DFT results

With PBE, we obtain for Ni2GeSi (P21/m) a cell volume per atom of 13.0 A^3/atom.
Calculations on a sheet of PtS2 (P-3m1) (4 layers) with rev-vdW-DF2 yield a conduction band minimum below the vacuum level of 5.03 eV.
Calculations on the (100) surface of LaSi2NbO8 (I-4m2) (7.0 Å film) with PBE yield a surface energy σ of 0.38 J m-2.
Calculations on MnRh2Pd2In (#6) with PBEsol yield a D(E) averaged from about 0.4 eV below to about 0.4 eV above E_F of 0.894 states/eV per atom, a spin polarization around the Fermi energy of 25.36 % and a maximum local spin moment of 3.448 Bohr magnetons.
Calculations on the (100) facet of Ga2Al3P2As3 (#44) (7.9 Å thick) with PBE+D3 yield an ionization energy of 5.15 eV.
Calculations on the (10-10) surface of AuAg (R-3m) (5.1 Å film) with PBEsol (remark: doubtful: it includes the strain energy of another functional's geometry) yield a surface energy σ of 1.37 J m-2.
Calculations on Pt3Ni5Si4 (#156) with r2SCAN (remark: doubtful: it includes the strain energy of another functional's geometry) yield an E_form of -0.47 eV atom⁻¹.
Calculations on PtPdSi2 (Pmn21) with PBE (remark: doubtful: it includes the strain energy of another functional's geometry) yield an E_form of -0.56 eV atom⁻¹.
Calculations on the (001) surface of rutile SnO2 (P42/mnm) (9.7 Å film) with r2SCAN+D3(BJ) yield an ionization energy of 6.82 eV. Experimentally, SnO2 (P42/mnm) has an ionisation energy of 7.9 eV.
With HSEsol, we obtain for the neutral Si vacancy (VSi) (next to 3 Ge and 1 Si) in GeSi3 (#160) (28-atom supercell) (remark: doubtful) a total spin magnetic moment of the cell of 0.500 Bohr magnetons and a maximum local spin moment of 0.132 Bohr magnetons.
Calculations on the (001) facet of fcc palladium (7.8 Å thick) with MEAM (force field) yield a surface energy σ of 1.73 J m-2. Experimentally, Pd (fcc, Fm-3m) has a mean surface energy of 2.1 J/m².
Calculations on the (110) facet of CoPdNi (#107) (3.7 Å thick) with PBE yield a workfunction of 4.59 eV.
With rVV10, we obtain for the (001) surface of InTe (Fm-3m) (6.3 Å film) a D(E) averaged from about 0.2 eV below to about 0.2 eV above E_F of 0.403 states/eV per atom.
With revPBE+D3(BJ), we obtain for the (010) surface of Si2GeN4 (P21/m) (4.4 Å film) a calculated VBM–CBM gap of 0.72 eV.
With PBEsol, we obtain for the (110) surface of TiAu2 (I4/mmm) (4.8 Å film) (remark: doubtful) a D(E) averaged from about 0.2 eV below to about 0.2 eV above E_F of 0.870 states/eV per atom.
With PBEsol+D3(BJ), we obtain for a neutral As vacancy (site 2 of 3) in In4Al2As3Sb3 (P1) (24-atom cell) a calculated HOMO-LUMO energy gap ΔE_HL of 0.000 eV.
Calculations on ScInN2 (#156) with LDA yield an electron effective mass m* of 0.22 m_e.
Calculations on the (010) surface of CrCoCu (Imm2) (8.7 Å film) with PBEsol (remark: doubtful) yield a D(E) averaged from about 0.2 eV below to about 0.2 eV above E_F of 1.466 states/eV per atom.
Calculations on HfTi6N7 (#139) with r2SCAN yield a D(E) averaged from about 0.4 eV below to about 0.4 eV above E_F of 0.410 states/eV per atom.
With PET-OMat-S (machine-learned potential), we obtain for CoNiCu (Imm2) a Hill shear modulus of 75.12 GPa, an E_Hill of 197.8 GPa, a ν (Hill average) of 0.316, a polycrystalline longitudinal sound velocity of 5.571 km/s, a transverse wave speed c_T in a polycrystalline solid of 2.887 km/s and a Θ_D (elastic) of 431.0 K.
Calculations on the neutral B vacancy (VB) in boron phosphide (BP) (#44) (32-atom supercell at -1.2% (110) epitaxial strain) with PBE+D3(BJ) (remark: doubtful: the moment doesn't fit the electron count, so bands are partly filled on this k-mesh) yield a total spin magnetic moment of the cell of 1.566 Bohr magnetons and a maximum local spin moment of 0.156 Bohr magnetons.
Calculations on a sheet of 3R-MoS2 (R3m) (2 layers) with HSE06@PBE (remark: doubtful) yield a conduction band minimum below the vacuum level of 3.93 eV. Experimentally, MoS2 (P63/mmc) has an electron affinity of 4 eV.
Calculations on the (110) surface of SnS (Pnma) (7.5 Å film) with LDA yield a calculated direct gap E_g,dir of 1.052 eV. Measurements on bulk SnS (alpha-SnS, orthorhombic Pnma) find a smallest direct gap of 1.3 eV (single crystal, 300 K, spectroscopic ellipsometry).
With PET-OMat-S (machine-learned potential), we obtain for In3Ga3Al2As8 (#6) a cell volume per atom of 25.8 A^3/atom.
With r2SCAN+D3(BJ), we obtain for W2Mo2Se3Te5 (Pm) a D(E) averaged from about 0.4 eV below to about 0.4 eV above E_F of 0.247 states/eV per atom.
With PBE+D3(BJ), we obtain for neutral S on the Se site (SSe) (site 1 of 3) in Sn2SSe3 (#156) (24-site supercell, all Δμ = 0 relative to the elemental phases) a formation enthalpy of -0.25 eV.
With PBEsol, we obtain for the (111) facet of L12 LaPd3 (#221) (4.8 Å thick) a mean nearest-neighbour distance of 2.799 angstrom, a geometric slab thickness excluding atomic radii of 2.886 angstrom and a shortest interatomic distance d_min of 2.743 angstrom.
Calculations on the (001) facet of rock salt magnesium oxide (8.3 Å thick) with PBEsol (remark: doubtful: it includes the strain energy of another functional's geometry) yield a surface energy σ of 0.94 J m-2. In the lab, it shows a surface energy of 1.2 J/m² (rock-salt, (001) face).
Calculations on the (11-20) facet of Sn2CGe (#156) (5.9 Å thick) with PBEsol (remark: doubtful) yield a D(E) averaged from about 0.2 eV below to about 0.2 eV above E_F of 0.268 states/eV per atom.
Calculations on the (010) facet of CoNi2Al3 (#65) (6.1 Å thick) with PBE yield a net magnetic moment μ of 0.00 μB per atom.
With PBE, we obtain for a Si substitutional on Al (SiAl) in Ta3AlC2 MAX phase (site fraction 1/8) (remark: doubtful: it includes the strain energy of another functional's geometry) a substitution energy E_sub of 0.40 eV.
Calculations on the (010) facet of In3AlAs4 (#8) (6.3 Å thick) with HSE06@PBE yield a calculated direct gap E_g,dir of 1.213 eV.